formula  symmetry  theory  computed band gap [eV]  measured
La5GaAl2  #140  DFT-r2SCAN  0.00  -
iron(III) tellurite (Fe2(TeO3)3)  #62  r2SCAN+U  2.32  -
Hf7ZrO16  P-1  GW (G₀W₀@r2SCAN)  6.05  -
CuMnAu2O6  #15  r2SCAN+U  0.16  -
wurtz-stannite Ag2MnSnS4  -  DFT-r2SCAN  1.02  Ag2MnSnS4 (monoclinic): band gap 2.0 eV
TiSn2O6  #136  GW (G₀W₀@r2SCAN)  3.94  -
Bi2Ge2O7  #12  DFT-r2SCAN  2.43  -
FrGa(SeO4)2  #12  DFT-HSE06  5.01  -
orthorhombic perovskite strontium hafnate  #62  GW (G₀W₀@r2SCAN)  6.54  SrHfO3 (Pnma): band gap 6.1 eV (film, spectroscopic ellipsometry)
CsAuBr2Cl  #139  DFT-HSE06  0.76  -
Be2Cm2GeO7  P-421m  DFT-HSE06  5.22  -
TaCrP4  #8  DFT-r2SCAN  0.00  -
Mn3GeBr8  #166  DFT-HSE06  3.79  -
Ra2YbRuO6  Fm-3m  DFT-r2SCAN  0.42  -
NaLiPu2S4  #63  DFT-HSE06  2.00  -
Sr2CaGeO  #123  DFT-HSE06  0.00  -
La6SbO12  #148  DFT-HSE06  0.00  -
AgPuF5  C2/c  r2SCAN+U  1.35  -
AcCH  #12  DFT-HSE06  0.00  -
CuSbSe  #198  DFT-HSE06  0.00  -
FePt4  #166  DFT-r2SCAN  0.00  -
Ba3ScRu2O9  #164  DFT-r2SCAN  0.00  -
MgPu2Cl6  #12  DFT-HSE06  1.22  -
Cu2CoSeO6  P-1  r2SCAN+U  0.49  -
ZnRh2Te4  #227  DFT-HSE06  0.45  -
Sr2MgRuO6  #225  DFT-r2SCAN  0.00  -
MgFe3Cr8O16  #115  DFT-HSE06  2.75  -
TlBaUSe4  #107  r2SCAN+rVV10  0.89  -
Ba2Al2Ge2P  #12  DFT-r2SCAN  0.00  -
MgVIr2  #123  DFT-r2SCAN  0.00  -
SrCaPbCl6  P42nm  r2SCAN+rVV10  4.95  -
C38H30CuN4O4  #2  DFT-HSE06  2.79  -